Calculated properties

compound  space group  system  theory  remark  result  expt.
rock-salt GeTe(100) surface  -  thickness t = 18.0 Å  rVV10  doubtful: it includes the strain energy of another functional's geometry  surface energy σ 0.31 J m⁻²  -
Fe6AlAsN2  I-42m  -  r2SCAN  -  mean density of states in a window of roughly ±0.4 eV centred on E_F 0.698 states/eV per atom; spin polarization ratio near the Fermi energy -44.26 %; largest local spin magnetic moment μ_spin 2.003 μ_B  -
trigonal CaZn2Sb2(11-20) surface  P-3m1  thickness t = 4.4 Å  LDA  -  IP 4.78 eV  -
monoclinic Al3P2As  Cm  -  PBEsol  -  average distance from Al to its 4 nearest neighbors 2.401 Å  -
zinc-blende GaAs  F-43m  neutral As vacancy, 32-atom cell  HSE06  doubtful: the k-mesh, or the interpolation on it, may be too coarse  total spin moment m_s of the cell 0.500 μ_B; largest local spin magnetic moment μ_spin 0.038 μ_B  -
monoclinic Pb6TeS2Se3  Cm  -  PBE  -  bulk modulus B 27 GPa  -
trigonal WTeMoO9  P3m1  -  PBE  doubtful: it includes the strain energy of another functional's geometry  W2MoO9–Te2MoO9 mixing energy (P-3m1 endmembers as reference) -25.69 meV atom⁻¹  -
Ti3InN4  Pm-3m  neutral N vacancy (next to 2 In and 4 Ti), 32-atom cell  PBEsol  -  average outward relaxation of the first-neighbor shell around the defect -0.072 Å; maximum host-atom displacement 0.454 Å  -
rhombohedral LaFeO3  -  -  PBE  -  largest local spin magnetic moment μ_spin 3.721 μ_B  LaFeO3 (Pnma): ordered moment 4.4 μB (for Fe, at 110 K, by neutron diffraction, on a polycrystal)
rhombohedral C  R-3m  atomically thin sheet, 1-layer-thick film  rVV10  -  cleaving energy 0.38 J m⁻²  -
ZnO  F-43m  -  PBEsol+D3  -  E_form -1.55 eV atom⁻¹  ZnO (P63mc): formation enthalpy -348.28 kJ/mol (298.15 K)
monoclinic Ag3Cr3Se2STe3  Cm  -  PBEsol  doubtful: it includes the strain energy of another functional's geometry  AgCrSeTe–AgCrSTe mixing energy (R3m endmembers as reference) -7.510 meV atom⁻¹  -
tetragonal KAg2AsO4(100) surface  I-42m  thickness t = 5.9 Å  r2SCAN+D4  -  CBM depth below vacuum 4.24 eV  -
monoclinic AgAlSSe  Cc  Al-site Si (Si(Al)), 25% Si-doped  PBE  -  unit-cell edge length a 8.297 Å; unit-cell edge length b 8.404 Å; lattice constant c 6.749 Å; ⟨d_NN⟩ (dopant site, 4-fold coordination) 2.378 Å; relative change in volume per atom 1.064 %  -
tetragonal W2AlSi3(110) surface  P4mm  thickness t = 9.1 Å  PBE  -  mean NN distance 2.583 Å; z_max − z_min of the slab's atomic positions 6.976 Å; closest atom–atom distance 2.511 Å  -
tetragonal Si3C  P-4m2  Si-site Co (Co(Si)) (next to 2 C), 1 in every 24 substituted  PBE  -  energy of substitution -0.77 eV  -
tetragonal LaScAs2O8  I-4m2  -  MACE-MPA-0 (machine-learned potential)  -  polycrystalline transverse sound velocity 2.891 km/s; Debye temperature from elastic wave velocities 402.8 K  -
orthorhombic Ge4Si  Imm2  neutral Ge interstitial (Ge(i)), supercell of 30 atoms  PBE  -  calculated largest spacing between adjacent energy levels near the Fermi level 0.224 eV; calculated occupied-unoccupied gap 0.000 eV  undoped Ge0.8Si0.2 (alloy, Fd-3m): band gap 0.86 eV (single crystal)
tetragonal MnFeNi2  P4mm  -  PBE  -  unit-cell edge length a 2.467 Å; lattice constant c 7.232 Å; density 8.611 g/cm³; mean NN distance 2.466 Å; closest atom–atom distance 2.465 Å  -
trigonal NiAuCu2In2(11-20) surface  P3m1  thickness t = 4.4 Å  LDA  doubtful: it includes the strain energy of another functional's geometry  surface energy σ 1.35 J m⁻²  -
AlBN2  -  slab cut parallel to the (11-20) plane, thickness t ≈ 7 Å (ordered-cell indices), Ga substitution at the outermost Al sites  PBEsol  -  mean NN distance 1.593 Å; thickness d from the bottommost to the topmost atom 6.007 Å; distance from a substituent to the closest unsubstituted atom of the slab 1.841 Å  -
tetragonal HfNbO4(001) surface  I41/a  thickness t = 7.8 Å  r2SCAN  -  calculated energy band gap 0.00 eV  -
tetragonal Sc2O2Se  I4/mmm  neutral Sc vacancy (V(Sc)), supercell of 45 atoms  revPBE  -  calculated largest spacing between adjacent energy levels near the Fermi level 1.585 eV; calculated occupied-unoccupied gap 0.000 eV  -
rhombohedral B2NP  R3m  P-site Si (Si(P)), 1 in every 7 substituted  LDA  -  energy of substitution 1.79 eV  -
rhombohedral RuCuAl4  R-3m  neutral Cu vacancy (V(Cu)), supercell of 24 atoms  LDA  -  mean density of states in a window of roughly ±0.4 eV centred on E_F 0.396 states/eV per atom  -
orthorhombic Co2NiRuSi8  Pmm2  -  r2SCAN  -  E_form -0.38 eV atom⁻¹  -
triclinic Hf3GeSi4O16  P1  -  PBEsol  -  density 3.892 g/cm³; mean NN distance 1.698 Å; unit-cell edge length a 7.352 Å; unit-cell edge length b 7.446 Å; lattice constant c 7.696 Å; average distance from Hf to its 4 nearest neighbors 1.966 Å  -
trigonal SnGe3(11-20) surface  P3m1  H-terminated 8.4 Å slab  PBE  -  calculated lowest direct bandgap 0.979 eV  -
hexagonal GeSb2Te4  R-3m  (10-11) surface, 11.2 Å film  PBE  -  mean NN distance 2.882 Å; z_max − z_min of the slab's atomic positions 11.53 Å; closest atom–atom distance 2.726 Å  -
GaAlPN  Pmm2  neutral Al interstitial, 32-atom cell  PBEsol  -  mean density of states in a window of roughly ±0.4 eV centred on E_F 0.112 states/eV per atom  -
monoclinic Ga2Te2Se  Cc  -  B3LYP  -  calculated energy band gap 2.12 eV  Ga2Te2Se (defect zincblende, vacancies without long-range order, F-43m): band gap 1.27 eV (optical transmission and reflectance)
cubic Pt(001) surface  Fm-3m  thickness t = 9.9 Å  WC+SOC  -  mean density of states in a window of roughly ±0.2 eV centred on E_F 1.725 states/eV per atom  -